DFT results

Q: What does DFT (PBE) give for the (100) surface of Au9HgSn2 in C2 (4.4 Å film) (remark: doubtful)?
A: The density of states within about 0.2 eV of the Fermi level is 0.276 states/eV per atom.

Q: What does DFT (r2SCAN) give for Au at the Rh position in Al<sub>3</sub>Rh in P4/mmm, #123 (1 in 8) (remark: doubtful: it includes the strain energy of another functional's geometry)?
A: The substitution energy is 1.59 eV.

Q: What does DFT (PBE) give for the (101) face of NiCoSi<sub>4</sub> in P4/mmm, #123 (6.2 Å film) (remark: doubtful: it includes the strain energy of another functional's geometry)?
A: The surface energy is 1.25 J/m2.

Task: estimate the DFT (PBE) result for the (100) face of Ge<sub>4</sub>S<sub>3</sub>Se<sub>5</sub> in C2, #5 (10.2 Å film).
Answer: ionization energy 5.65 eV

Q: What does DFT (PBEsol) give for the (11-20) face of ZnCdS<sub>2</sub> in P3m1, #156 (5.9 Å film)?
A: The electron affinity is 3.83 eV.

Task: estimate the rev-vdW-DF2 result for the neutral Te vacancy (site 4 of 7) in GeBiSb<sub>3</sub>Te<sub>7</sub> in P3m1, #156 (36-atom cell).
Answer: mean outward shift of the defect site's first shell of neighbours -0.071 Å and largest shift of a host atom 0.411 Å

Q: What does DFT (PBEsol) give for GaAlO3 in Cm?
A: The calculated widest gap near the Fermi level is 3.167 eV and the calculated gap between filled and empty levels is 3.167 eV.
When GaAlO3 (alloy, R-3c) is measured, the band gap is 6.45 eV (film, XPS energy-loss onset).

Task: estimate the revTPSS result for the (110) face of cubic boron nitride (5.1 Å film).
Answer: electron affinity 3.83 eV
When BN (cubic, F-43m) is measured, the electron affinity is -0.3 eV.